Calculated properties

## MgTi2Rh3 [P4/mmm]
r2SCAN results
lattice constant a: 3.110 Å
lattice constant c: 9.199 Å

## orthorhombic intermetallic LuZn2 [Imma], (110) surface plane, 5.5 Å thick film
r2SCAN results
density of states within about 0.2 eV of the Fermi level: 0.713 states/eV per atom

## CsSnF3 [Pnma], (010) surface, 9.0 Å film
LDA results
computed smallest direct gap: 3.955 eV

## orthorhombic Bi2Se2Te [Immm], (100) surface plane, 10.6 Å thick film
r2SCAN results
electron affinity: 4.59 eV

## anti-CdI2-type tantalum hemicarbide, lanthanum on the tantalum site, 1-in-18 replacement
HSE12s results
density of states within about 0.4 eV of the Fermi level: 0.306 states/eV per atom

## monoclinic Sn4Si3Ge5 [Cm], gallium on the tin site (site 2 of 4), dopant: Ga, 12.5%
LDA results
density of states within about 0.4 eV of the Fermi level: 0.125 states/eV per atom

## SrO2 [I4/mmm]
HSE06 results
volume: 14.0 Å³/atom
experiment: volume 13.76 Å³/atom (diffraction)

## trigonal ordered ZrSnS2.5Se1.5 [P3m1], arsenic on the sulfur site (site 4 of 5), 1-in-20 replacement
rVV10 results
remark: doubtful: the moment doesn't fit the electron count, so bands are partly filled on this k-mesh
net spin moment of the cell: 0.627 μB
largest spin moment on one atom: 0.173 μB

## trigonal Nb3Mo9S6As2Se16 [P31m], closely spaced dopants
r2SCAN results
density of states within about 0.4 eV of the Fermi level: 0.370 states/eV per atom

## monoclinic ordered Mg0.25Hg0.25Zn0.5S [Cm]
vdW-DF-C09 results
computed band gap: 1.44 eV

## orthorhombic intermetallic CaLa2Ni2 [Cmmm]
PET-OMat-S (machine-learned potential) results
volume: 26.7 Å³/atom

## tetragonal lanthanum nickel tin phosphide LaNi2SnP [P4/nmm], (100) surface plane, 8.5 Å thick film
HSEsol results
computed band gap: 0.00 eV

## cubic intermetallic NiBi2 [Pa-3], (110) surface plane, 6.9 Å thick film
HSE06 results
density of states within about 0.4 eV of the Fermi level: 0.353 states/eV per atom

## cubic intermetallic Ti2WAl [Fm-3m]
r2SCAN results
remark: doubtful: the average over energy may be far from the value at the Fermi level itself, and can even change the other way
density of states within about 0.2 eV of the Fermi level: 0.653 states/eV per atom

## monoclinic intermetallic Ni8Cu3 [C2/m], (100) surface plane, 11.3 Å thick film
HSE06 results
remark: doubtful
work function: 4.20 eV

## rhombohedral sodium ruthenium bismuth oxide NaRuBi2O6 [R3], selenium on the oxygen site (3-fold site), 1-in-18 replacement
HSE06 results
remark: doubtful: it includes the strain energy of another functional's geometry
substitution energy: 1.95 eV

## Pt7SnSb2 [I4/mmm]
PBEsol results
lowest optical phonon at the zone centre (negative if imaginary): 50.11 cm⁻¹

## rhombohedral intermetallic Ni2AuSn4 [R-3m], palladium on the gold site, 1-in-4 replacement
PET-MAD-S 1.6 (machine-learned potential) results
substitution energy: -0.60 eV

## tetragonal magnesium rhodium silicide Mg2Rh2Si [P4/mbm]
r2SCAN results
density: 5.893 g/cm³
mean distance to the nearest neighbour: 2.452 Å
lattice constant a: 6.090 Å
lattice constant c: 4.293 Å
mean distance from Rh to its 3 nearest neighbours: 2.416 Å

## tetragonal BaYCuNiO5 [P4mm], neutral native oxygen interstitial, periodic cell with 36 atoms
LDA results
density of states within about 0.4 eV of the Fermi level: 0.451 states/eV per atom

## HfAu2In [Fm-3m], Mg substituting for In, 1 in 8
r2SCAN results
lattice constant a: 6.724 Å
mean distance from the doped site to its 8 nearest neighbours: 2.795 Å
change in volume per atom: -0.514 %

## tetragonal strontium niobium oxide Sr6NbO8 [I4/mmm], chlorine on the oxygen site (6-fold site), 1-in-16 replacement
r2SCAN results
substitution energy: 4.47 eV

## tetragonal iron aluminum silicide Fe5Al4Si [P4/mmm], (101) surface plane, 8.3 Å thick film
r2SCAN results
remark: doubtful: the run may have ended in a false, metastable or unconverged electronic or spin state
net moment: 0.58 μB/atom

## Sc4Pd2AgIn [R-3m]
SevenNet-l3i5 (machine-learned potential) results
shear modulus (Hill average): 17.44 GPa
Young's modulus (Hill average): 48.97 GPa
elastic constant C11: 118.5 GPa
elastic constant C12: 81.24 GPa
elastic constant C13: 66.05 GPa
elastic constant C33: 106.3 GPa